formula & symmetry & system & method & remark & result & experiment \\
\hline
trigonal LiTe$_{6}$Ti$_{3}$ & P$\bar{3}$1m & - & r2SCAN+rVV10 & - & theoretical E$_{gap}$ 0.00 eV & - \\
monoclinic HNiO$_{2}$ & Cm & - & r2SCAN+U & - & net magnetization 0.25 Bohr magnetons per atom & - \\
tetragonal Au$_{4}$Mg$_{2}$Pr & I4/mmm & - & DFT (r2SCAN) & - & V/N 20.0 Å³ per atom & - \\
monoclinic F$_{48}$GeNa$_{8}$Ni$_{8}$Tl$_{7}$ & C2 & (111)-oriented surface & DFT (r2SCAN) & may be polar & surface energy σ 0.46 J/m² & - \\
orthorhombic Al$_{2}$Hf$_{3}$Pd$_{3}$ & Cmcm & - & DFT (r2SCAN) & - & net magnetization 0.00 Bohr magnetons per atom & - \\
monoclinic O$_{4}$SeSr & P2$_{1}$/c & - & hybrid DFT (HSE06) & - & theoretical smallest valence-to-conduction band separation at the same k-point 6.07 eV; theoretical electronic band gap E$_{g}$ with SOC included 6.07 eV; density ρ 4.31 g/cm3; E$_{compound}$ − E$_{competing}$ phases -137 meV/atom & density = 4.23 g/cm³ (monoclinic) \\
triclinic Bi$_{3}$FeNb$_{12}$O$_{36}$ & P1 & (001)-oriented surface & DFT (r2SCAN) & - & surface energy σ 0.84 J/m² & - \\
Fe3Co5 & P4/mmm & - & DFT (r2SCAN) & - & net magnetization 2.25 Bohr magnetons per atom & - \\
monoclinic Cd$_{3}$Se$_{4}$TeZn$_{2}$ & C2 & - & DFT (r2SCAN) & - & net magnetization 0.00 Bohr magnetons per atom & - \\
tetragonal Ge$_{2}$ZnZr & P4/mmm & (111)-oriented surface & the study of adsorption in HSE06+D4 (starting from r2SCAN's structures) & - & adsorption energy of hydrogen from HSE06 with the D4 dispersion correction 0.162 eV & - \\
tetragonal AlCuGeSe$_{4}$ & I$\bar{4}$ & - & hybrid DFT (HSE06) & - & ΔH$_{f}$ -0.60 eV/atom & - \\
triclinic Mo$_{15}$O$_{48}$SbY$_{16}$ & P$\bar{1}$ & - & r2SCAN+U & - & B$_{0}$ 182 GPa & - \\
rock salt NiO & - & - & the RPA on formation and cohesion (on r2SCAN's orbitals) & - & cohesive energy E$_{coh}$ from ACFDT-RPA 4.48 eV/atom & cohesive energy = 219 kcal/mol, or 4.75 eV per atom \\
triclinic Fe$_{32}$O$_{35}$ & P1 & - & r2SCAN+U & - & site magnetic moment (max.) 3.90 μB; spontaneous magnetization 0.00 T; energy of the lowest non-ferromagnetic order relative to the ferromagnetic state -61 meV per magnetic atom & - \\
Er4S3 & R-3m & - & DFT (r2SCAN) & - & shear modulus of elasticity 45 GPa; Young's modulus E 116 GPa & - \\
NbRu15B24 & P3m1 & dilute Nb solute & DFT (r2SCAN) & - & impurity solution enthalpy -0.44 eV; dopant ΔH$_{sol}$ at saturation 1.55 eV; volume change per dopant atom 4.4 Å^3; E$_{b}$ (solute–vacancy) 0.00 eV & - \\
orthorhombic Ge$_{4}$Pd$_{4}$Pr$_{3}$ & Immm & (114)-oriented surface & DFT (r2SCAN) & perhaps lowered by a distortion & surface energy σ 1.11 J/m² & - \\
triclinic Gd$_{8}$IrLu$_{7}$O$_{24}$ & P$\bar{1}$ & - & hybrid DFT (HSE06) & the magnetic order is undecided & site magnetic moment (max.) 6.87 μB; spontaneous magnetization 0.00 T; energy of the lowest non-ferromagnetic order relative to the ferromagnetic state -1 meV per magnetic atom & - \\
Cd5Se4S & P3m1 & (11-20) surface & r2SCAN+rVV10 & - & VBM depth below vacuum 6.08 eV & - \\
rock salt OSr & - & - & DFT (r2SCAN) & - & V/N 17.2 Å³ per atom & volume = 17.19 Å³/atom (298 K, diffraction) \\
orthorhombic MgSc$_{2}$ & Cmcm & - & r2SCAN+rVV10 & - & ΔH$_{f}$ -0.02 eV/atom & - \\
tetragonal CdMg$_{30}$O$_{32}$Zn & P4/mmm & (001)-oriented surface & RPBE & - & E$_{ad}$ of H using RPBE 0.96 eV & - \\
tetragonal HgMgTe$_{2}$ & I$\bar{4}$2d & - & hybrid DFT (HSE06) & - & theoretical smallest valence-to-conduction band separation at the same k-point 1.57 eV; theoretical electronic band gap E$_{g}$ with SOC included 1.28 eV & - \\
Sc3Se4 & Cmmm & - & r2SCAN+rVV10 & - & theoretical E$_{gap}$ 0.00 eV & - \\